Simulation summary

| compound | space group | system | theory | remark | result | experiment |
|---|---|---|---|---|---|---|
| orthorhombic MoTaV<sub>4</sub> | Cmmm | - | PET-OMat-S (machine-learned potential) | without LO-TO splitting | maximum zone-center phonon frequency (no LO-TO splitting) 284 1/cm | - |
| TiTaCo5Pt | Pmm2 | - | r²SCAN | - | density of electronic states g(E) within roughly 0.2 eV on either side of the Fermi level 0.662 states/eV per atom; polycrystalline shear modulus in the Voigt-Reuss-Hill approximation 149.1 GPa; VRH-averaged elastic modulus E 375.0 GPa; Poisson's ratio (Voigt–Reuss–Hill average) 0.258; longitudinal wave speed c<sub>L</sub> in a polycrystal 6.076 km/s; speed of sound (shear waves, polycrystal) 3.472 km/s | - |
| Ruddlesden-Popper Ba2ZrO4 | I4/mmm | - | rigid-ion Morse (force field) | - | atomic volume 17.0 Å³ per atom | volume 17.16 Å³/atom (diffraction) |
| SrCd2P2 | P-3m1 | - | GGA-PBEsol | - | elastic stiffness coefficient c<sub>33</sub> 96.73 GPa; elastic stiffness coefficient c<sub>44</sub> 33.00 GPa; Poisson's ratio (Voigt–Reuss–Hill average) 0.247; longitudinal wave speed c<sub>L</sub> in a polycrystal 4.528 km/s; speed of sound (shear waves, polycrystal) 2.624 km/s; Debye temperature from elastic wave velocities 304.1 K | - |
| rhombohedral Co<sub>2</sub>Ni<sub>2</sub>RuSi<sub>10</sub> | R3m | - | vdW-DF-C09 | doubtful: it includes the strain energy of another functional's geometry | formation energy -0.42 eV/atom | - |
| CoPt2Cu3 | Pmmm | - | HSE12s | - | calculated VBM–CBM gap 0.00 eV | - |
| monoclinic Mg<sub>3</sub>Se<sub>2</sub>Sn<sub>3</sub>Te<sub>4</sub> | C2/m | - | PET-MAD-S 1.6 (machine-learned potential) | - | frequency of the lowest Γ-point optical mode (negative values denote imaginary frequencies) 10.26 1/cm | - |
| tetragonal H<sub>4</sub>K<sub>2</sub>Ni | I4/mmm | in the unit cell of Rb<sub>2</sub>NiH<sub>4</sub> | GGA-PBEsol | - | K<sub>0</sub> 9 GPa | - |
| rhombohedral O<sub>8</sub>Se<sub>2</sub>SrTl<sub>2</sub> | R-3m | - | GGA-PBEsol | - | polycrystalline shear modulus in the Voigt-Reuss-Hill approximation 6.62 GPa; VRH-averaged elastic modulus E 18.70 GPa; elastic stiffness coefficient c<sub>11</sub> 47.66 GPa; elastic stiffness coefficient c<sub>12</sub> 42.17 GPa; elastic stiffness coefficient c<sub>13</sub> 23.25 GPa | - |
| monoclinic Ag<sub>7</sub>Pt | C2/m | - | r²SCAN | - | ⟨d⟩ from the Pt site to its 12 NNs 2.862 angstrom | - |
| monoclinic AgAuPd<sub>8</sub> | P2/m | in the unit cell of Cu<sub>8</sub>AgAu | PET-OMat-S (machine-learned potential) | - | K<sub>0</sub> 366 GPa | - |
| monoclinic GaI<sub>4</sub>In<sub>2</sub>Na | P2/m | - | GGA-PBEsol | - | K<sub>0</sub> 18 GPa | - |
| rhombohedral ClH<sub>4</sub>K<sub>5</sub> | R-3m | - | TPSS | doubtful | effective mass of electrons 0.68 m₀ | - |
| tetragonal Fe<sub>2</sub>MoPt<sub>3</sub> | P4/mmm | - | BLYP | doubtful: it includes the strain energy of another functional's geometry | formation energy -0.17 eV/atom | - |
| RbOsOBr4 | C2/m, No. 12 | - | r2SCAN+D3(BJ) | - | formation energy -1.06 eV/atom | - |
| Mn7PdN2 | P4/mmm | - | PBEsol+DMFT | not the ground state | maximum long-time d-shell magnetic moment in the paramagnetic phase 3.381 μB; maximum equal-time d-shell moment 3.576 μB | - |
| Co7CuNi2 | P3m1 | - | GGA-PBEsol | - | density of electronic states g(E) within roughly 0.2 eV on either side of the Fermi level 0.867 states/eV per atom; DOS spin polarization near E<sub>F</sub> -63.41 %; largest atomic spin magnetic moment 1.658 μB | - |
| Sn3CGe2 | Imm2 | at 6 GPa | optB88-vdW | - | density of electronic states g(E) within roughly 0.2 eV on either side of the Fermi level 0.082 states/eV per atom | - |
| orthorhombic FeMnZn<sub>4</sub> | Immm | [100]–[001] shear strain: +3.38% | HSE | - | total magnetic moment per atom 1.07 Bohr magnetons per atom | - |
| tetragonal Co<sub>2</sub>WZn | P4/mmm | -2.4% isotropic strain within the (001) plane | rMS-RPBEl | doubtful | ΔE vs. the undeformed cell 12.50 meV/atom | - |
| cubic F<sub>3</sub>InNb | Pm-3m | - | GGA-PBEsol | - | formation energy -1.66 eV/atom | - |
| rhombohedral C<sub>2</sub>N<sub>2</sub>NbTi<sub>3</sub> | R3m | uniaxial strain ε = -1.5% along [11-20] | HSE | - | atomic volume 9.9 Å³ per atom | - |
| Y3Ga2PbGe | Cm | - | mBEEF | - | calculated VBM–CBM gap 0.00 eV | - |
| rhombohedral BrCl<sub>2</sub>IMn<sub>2</sub> | R3m | uniaxial strain ε = -0.5% along [0001] | PBEsol+DMFT | - | calculated VBM–CBM gap 4.17 eV | - |